Calculated properties

KHAs2O6 (P21/c), +2.4% biaxial strain in the (100) plane; PBE; calculated minimum direct band gap: 2.628 eV
Pb2SSe (R-3m, No. 166); HSE06; calculated minimum direct band gap: 0.895 eV [lab value: PbS0.5Se0.5 (alloy, Fm-3m): band gap = 0.33 eV (300 K)]